DFT results

Crystal & Space group & System & Functional & Average volume per atom [Å³/atom] & experiment \\
\hline
4H-SiC & - & at 3 GPa & PBE & 10.4 & SiC (R3m) at ambient pressure: volume = 10.36 Å³/atom (diffraction) \\
Mo2Co2NiSi4 & P3m1 & - & MACE-MPA-0 (machine-learned potential) & 13.9 & - \\
TiN & - & -0.75% biaxial strain in the (001) plane & AM05 & 9.2 & unstrained TiN (Fm-3m): volume = 9.51 Å³/atom (diffraction) \\
tetragonal HfO$_{2}$ & - & +1% biaxial strain in the (001) plane & PBEsol & 11.0 & unstrained HfO2 (P21/c): volume = 11.53 Å³/atom (diffraction) \\
La$_{2}$PbSnS$_{6}$ & No. 14 & - & PET-OMat-S (machine-learned potential) & 25.8 & - \\
ordered In$_{0.5}$Ga$_{0.5}$P$_{0.5}$Sb$_{0.5}$ & No. 160 & - & r2SCAN+D3(BJ)-ATM & 27.0 & - \\
AlBN$_{2}$ & No. 8 & - & PBE & 8.8 & - \\
LuPtCd2 & P4/mmm & - & PBEsol & 19.7 & - \\
ordered Cd$_{0.5}$Hg$_{0.5}$Se & No. 156 & -3% biaxial strain in the (11-20) plane & PBEsol & 28.0 & - \\
Al4N2PAs & Imm2 & - & LDA & 19.0 & - \\
GaAl$_{2}$AsSb$_{2}$ & No. 44 & at 3 GPa & MACE-MPA-0 (machine-learned potential) & 26.3 & - \\
Mn$_{6}$Pt$_{5}$Cu & No. 47 & -0.8% biaxial strain in the (010) plane & PBE & 14.7 & - \\